Calculated properties

InAl4N5 (I-4, tetragonal) was studied in PET-OMAD-S (machine-learned potential), where its volume equals 11 Å³ per atom.
RbMg4As3 (P4/mmm, tetragonal) was studied in PET-OMat-S (machine-learned potential), where its volume equals 27 Å³ per atom.
Within WC, RbK2TeF (P4/mmm) is found to have a volume of 30 Å³ per atom.
MgAg2SiS4 (I-42m, tetragonal) (at a pressure of 1 GPa) was studied in r2SCAN+D3(BJ), where its volume equals 21 Å³ per atom.
Ta4GeSi7 (Pmm2) was studied in DFT (LDA), where its volume equals 14 Å³ per atom.
Within DFT (r2SCAN), LiZn2AlO4 (I-42m, tetragonal) is found to have a volume of 11 Å³ per atom.
PbGe6Si (P3m1) was studied in DFT (LDA), where its volume equals 24 Å³ per atom.
magnesium germanium nitride (R3m, rhombohedral) (biaxial ε∥ = +3%, (10-10) plane) was studied in PET-OMat-S (machine-learned potential), where its volume equals 13 Å³ per atom.
Within r2SCAN-L, Ba2TlTaO6 (Fm-3m, cubic) is found to have a volume of 15 Å³ per atom.
Pt4Se3S (I-42m, tetragonal) was studied in DFT (r2SCAN), where its volume equals 21 Å³ per atom.
Within DFT (LDA), HfPtNiZn (F-43m) is found to have a volume of 14 Å³ per atom.
MoW2N3 (Cm, monoclinic) was studied in PET-MAD-S 1.6 (machine-learned potential), where its volume equals 10 Å³ per atom.
ZrTiTe4Br4 (C2, monoclinic) was studied in r2SCAN+rVV10, where its volume equals 30 Å³ per atom.
Cu3Ir4Si2 (P-3m1, trigonal) was studied in hybrid DFT (HSE06), where its volume equals 13 Å³ per atom.
AlGa3TiO8 (Cm, monoclinic) was studied in hybrid DFT (HSE06), where its volume equals 11 Å³ per atom.
silver nitrate (R-3c, rhombohedral) was studied in DFT (r2SCAN), where its volume equals 13 Å³ per atom. When AgNO3 (Pbca) is measured, the volume is 12.97 Å³/atom (diffraction).
Within DFT (PBEsol), CdSc2O4 (P-42m, tetragonal) is found to have a volume of 16 Å³ per atom.
Ba3MgSe4 (Pm-3m) was studied in DFT (r2SCAN), where its volume equals 34 Å³ per atom.
Within DFT (r2SCAN), YRuIr (Imma, orthorhombic) (biaxial ε∥ = +1.5%, (001) plane) is found to have a volume of 18 Å³ per atom.
Al5Sb3Te3 (Pmm2, orthorhombic) was studied in hybrid DFT (HSE06), where its volume equals 31 Å³ per atom.
Pb4SiGe3 (P3m1, trigonal) was studied in DFT (r2SCAN), where its volume equals 31 Å³ per atom.
molybdenum diarsenide (C2/m, monoclinic) (+3% uniaxial deformation along [001]) was studied in r2SCAN+D3(BJ), where its volume equals 17 Å³ per atom. In experiments on unstrained MoAs2 (C2), the volume is 16.77 Å³/atom (diffraction).
K4ZnP2 (R-3m) was studied in DFT (PBEsol), where its volume equals 33 Å³ per atom. In experiments on it, the volume is 34.53 Å³/atom (diffraction).
nickel monoaluminide (P6/mmm, hexagonal) was studied in optB86b-vdW, where its volume equals 14 Å³ per atom. Experimentally, NiAl (Pm-3m) has a volume of 11.96 Å³/atom (diffraction).
YScGa (P4/nmm, tetragonal) was studied in DFT (LDA), where its volume equals 22 Å³ per atom.
Mg3ZnO4 (Pm-3m, cubic) was studied in hybrid DFT (HSE06), where its volume equals 9 Å³ per atom.
In3AlAs2Bi2 (P3m1, trigonal) was studied in PET-OMat-S (machine-learned potential), where its volume equals 33 Å³ per atom.
Mg4Au4GaSn3 (P-43m, cubic) was studied in TM, where its volume equals 21 Å³ per atom.
Within DFT (LDA), BaIr2O6 (P-31m, trigonal) is found to have a volume of 14 Å³ per atom.
GaN (P42/mnm) was studied in DFT (r2SCAN), where its volume equals 12 Å³ per atom. Experimentally, GaN (P63mc) has a volume of 11.52 Å³/atom (diffraction).
InAl3P4 (Amm2) (at 6 GPa) was studied in GFN1-xTB (tight binding), where its volume equals 21 Å³ per atom.
HgInPTe (R3m, rhombohedral) (biaxial ε∥ = +3%, (10-10) plane) was studied in DFT (LDA), where its volume equals 30 Å³ per atom.